## WSe3Br6 [P-1]
HSE06 results
theoretical energy band gap: 0.33 eV

## cubic AgMg7 [Fm-3m]
r2SCAN results
theoretical energy band gap: 0.00 eV

## hexagonal Al4Ni2Sc3 [P-6]
r2SCAN results
theoretical energy band gap: 0.00 eV

## orthorhombic Au3LiNa4O4 [Fmm2]
DD-r²SCANH with spin-orbit coupling results
theoretical energy band gap: 3.65 eV

## rhombohedral WO3 [R3]
r²SCAN+D4 results
theoretical energy band gap: 2.63 eV
measured: WO3 (phase not stated): band gap 2.8 eV (orthorhombic)

## Be3N2 [P63/mmc]
HSE06 results
theoretical energy band gap: 4.65 eV
measured: Be3N2 (Ia-3): band gap 3.8 eV (film, ellipsometry)

## cubic Cs3IO4 [I-43m]
r2SCAN results
theoretical energy band gap: 2.30 eV

## orthorhombic ZrCaCsF7 [Cmcm]
HSE06 results
theoretical energy band gap: 8.41 eV

## trigonal Mg4Li2GeAs2 [P-3m1]
r2SCAN results
theoretical energy band gap: 0.92 eV

## orthorhombic SbSeI [Pnma]
r²SCAN+D4 results
theoretical energy band gap: 1.66 eV
measured: optical gap 1.63 eV (optical absorption)

## orthorhombic CrScB3 [Cmcm], nonmagnetic calculation
r2SCAN results
theoretical energy band gap: 0.00 eV

## monoclinic SbCl2F3 [Cm]
r²SCAN+D4 results
theoretical energy band gap: 3.03 eV

## orthorhombic CuAgSe [P212121]
HSE06 results
theoretical energy band gap: 0.20 eV

## tetragonal Pd2LaLi2 [I4/mmm]
r²SCAN+rVV10 results
theoretical energy band gap: 0.00 eV

## orthorhombic TiRhNaO4 [Cmc21]
HSE06 results
theoretical energy band gap: 3.06 eV

## tetragonal CoFe2B [I-4]
PBE results
theoretical energy band gap: 0.00 eV